{"compound": "Sb2SSeTe", "space_group": "R3m", "method": "PET-MAD-S 1.6+D3(BJ) (machine-learned potential)", "volume [Å³ per atom]": 27.8}
{"compound": "Al2GaInO6", "space_group": "R3", "method": "r²SCAN", "volume [Å³ per atom]": 10.3}
{"compound": "Zn2TeSe", "space_group": "P-4m2", "method": "PBE+D3(BJ)", "volume [Å³ per atom]": 25.3}
{"compound": "hcp cobalt", "method": "EAM (force field)", "volume [Å³ per atom]": 11.1, "expt.": "volume = 11.07 Å³/atom (diffraction)"}
{"compound": "Tl2RbCsBrCl5", "space_group": "Imm2", "method": "PBEsol", "volume [Å³ per atom]": 34.7}
{"compound": "Sn4Ag4AuCu7", "space_group": "P-43m", "method": "PET-OMat-S (machine-learned potential)", "volume [Å³ per atom]": 16.6}
{"compound": "GeSnO4", "space_group": "Cmmm", "method": "SevenNet-l3i5+D3(BJ) (machine-learned potential)", "volume [Å³ per atom]": 11.0}
{"compound": "In2Sc3N5", "space_group": "C2/m", "method": "SevenNet-l3i5 (machine-learned potential)", "volume [Å³ per atom]": 12.2}